{"compound": "BaDy2CuO5", "space_group": "Pnma, orthorhombic", "method": "HSE06+D3", "remark": "4f moments left out", "Cu spin moment [μB]": 0.71}
{"compound": "BiO(IO3)", "space_group": "Pca2_1, orthorhombic", "method": "HSE06+D3", "enthalpy of formation [eV per atom]": -0.71}
{"compound": "Heusler Rh2MnSn", "space_group": "Fm-3m, cubic", "method": "vdW-DF-cx", "Rh spin moment [μB]": 0.00, "Mn spin moment [μB]": 3.68}
{"compound": "perovskite KCuF3", "space_group": "I4/mcm", "method": "B3LYP", "enthalpy of formation [eV per atom]": -2.41}
{"compound": "LiZnP", "space_group": "F-43m", "method": "PBE", "enthalpy of formation [eV per atom]": -0.57}
{"compound": "Co2Al5", "space_group": "P6_3/mmc, hexagonal", "method": "vdW-DF3-opt2", "length of lattice vector a [angstrom]": 7.642, "cell parameter along the c axis [angstrom]": 7.547, "measured": "a = 7.66, c = 7.59 Å (D8_11 (Co2Al5 type))"}
{"compound": "fluorite-type SrCl2", "space_group": "Fm-3m, cubic", "method": "revTPSS", "volume [A^3/atom]": 28.7, "measured": "volume 28.23 Å³/atom (diffraction)"}
{"compound": "B27-TiB", "method": "LAK", "length of lattice vector a [angstrom]": 6.145, "length of lattice vector b [angstrom]": 3.063, "cell parameter along the c axis [angstrom]": 4.585, "measured": "a = 6.14, c = 4.57 Å (polycrystal, Debye-Scherrer X-ray powder diffraction, on the paper's own axes)"}